Calculated properties

At the r2SCAN+rVV10 level, C18H16CdN14O2 (space group #2) shows a volume of 9.5 Å³ per atom.
According to DFT-r2SCAN, YAg3S3 (space group R-3) has a volume of 21.5 Å³ per atom.
At the DFT-r2SCAN level, GdPa2O6 (space group Immm) shows a volume of 13.3 Å³ per atom.
At the DFT-r2SCAN level, barium lanthanum manganese sulfide (BaLaMn2S5) (space group #123) shows a volume of 23.0 Å³ per atom.
At the r2SCAN+rVV10 level, Ra2TeF2 (space group #139) shows a volume of 28.6 Å³ per atom.
At the DFT-r2SCAN level, NaLi2CeSb2 (space group P-3m1) shows a volume of 24.3 Å³ per atom.
According to r2SCAN+rVV10, C24H32FeN2O10 (space group #2) has a volume of 8.8 Å³ per atom.
At the DFT-r2SCAN level, Sc2PtAg (space group P4/mmm) shows a volume of 18.6 Å³ per atom.
At the DFT-r2SCAN level, nickel iridium germanide (Ni15IrGe4) (space group #123) shows a volume of 11.2 Å³ per atom.
According to r2SCAN+rVV10, rock-salt PbSe (space group #225) has a volume of 28.9 Å³ per atom. In the lab, it shows a volume of 28.71 Å³/atom (diffraction).
At the r2SCAN+U level, Na6MnF12 (space group P-1) shows a volume of 13.1 Å³ per atom.
At the r2SCAN+rVV10 level, C6H6N2O8U (space group #7) shows a volume of 10.3 Å³ per atom.
At the r2SCAN+U+rVV10 level, FeCrO2Cl2 (space group #25) shows a volume of 16.1 Å³ per atom.
At the r2SCAN+rVV10 level, bismuth platinum telluride (BiPtTe) (space group #31) shows a volume of 26.1 Å³ per atom.
According to r2SCAN+rVV10, Cs2Sn2SeS2 (space group #12) has a volume of 33.0 Å³ per atom.
According to DFT-r2SCAN, the La-Ag-Zn compound LaAg6Zn6 (space group #71) has a volume of 17.2 Å³ per atom.
According to DFT-r2SCAN, BaCu4SbAs2 (space group #123) has a volume of 20.0 Å³ per atom.
At the DFT-r2SCAN level, the Ti-Pd-Al compound Ti3PdAl4 (space group #123) shows a volume of 15.6 Å³ per atom.
At the DFT-r2SCAN level, SrNiNpS3 (space group Cmcm) shows a volume of 21.4 Å³ per atom.
According to DFT-r2SCAN, scandium zinc nitride (Sc3ZnN) (space group #167) has a volume of 16.7 Å³ per atom.
According to DFT-r2SCAN, YbZr(PO4)2 (space group #5) has a volume of 11.6 Å³ per atom.
At the r2SCAN+U level, K2Mn3F8 (space group C2/m) shows a volume of 16.6 Å³ per atom.
According to r2SCAN+U, SrEuNbVO6 (space group P1) has a volume of 12.4 Å³ per atom.
At the r2SCAN+rVV10 level, cesium thallium mercury bromide (Cs3TlHg2Br8) (space group #164) shows a volume of 40.2 Å³ per atom.